compound & symmetry & case & functional & remark & result & measured \\
\hline
A-type Lu2O3 & P-3m1 & - & PBEsol & - & bulk modulus 163 GPa & Lu2O3 (Ia-3): bulk modulus = 144 GPa (powder, equation of state) \\
cristobalite-type BAsO₄ & I4̄ & -0.75% equibiaxial strain in (110) & PBEsol & - & static dielectric constant 5.8 & - \\
BaAg₂SnSe₄ & I222 & +1.5% uniaxial deformation along [001] & MACE-MPA-0+D3(BJ) (machine-learned potential) & - & volume 27.3 Å³ per atom & unstrained BaAg2SnSe4 (I222): volume = 27.81 Å³/atom (298 K, diffraction) \\
Cs₂Sn₂Cl₃Br₃ & P4̄m2 & - & PBE & - & lattice constant a 5.786 Å; lattice constant c 11.55 Å; density 3.649 g/cm³; mean distance to the nearest neighbour 3.102 Å & - \\
CoTe & P63/mmc & - & PBEsol & - & volume 17.0 Å³ per atom & - \\
LuCdAlC₂ & P4̄m2 & - & optB88-vdW & - & calculated smallest direct gap 1.259 eV & - \\
LiAlTe₂ & R3m & - & rev-vdW-DF2 & doubtful: the gap is so narrow that the bands may be inverted & electron effective mass 0.13 electron masses & - \\
alpha-PbO2-type SnO₂ & Pbcn & - & PBEsol & - & volume 12.0 Å³ per atom & SnO2 (P42/mnm): volume = 11.91 Å³/atom (diffraction) \\
Ag7MnAs4 & P-42m & at 1 GPa & PBE & - & lattice constant a 6.337 Å; lattice constant c 6.196 Å; density 7.406 g/cm³; mean distance to the nearest neighbour 2.561 Å; mean distance from the Ag site to its first shell of neighbours 2.938 Å & - \\
La₄HfTi₃O₁₄ & R3̄m & - & PET-MAD-S 1.6+D3(BJ) (machine-learned potential) & - & volume 13.1 Å³ per atom & - \\
CoBr2 & - & sheet & LDA & - & magnetic moment 0.33 μB per atom & - \\
CdZnS2 & P3m1 & +2% biaxial strain in the (0001) plane & GW (G₀W₀@PBEsol) & - & calculated band gap 2.37 eV & - \\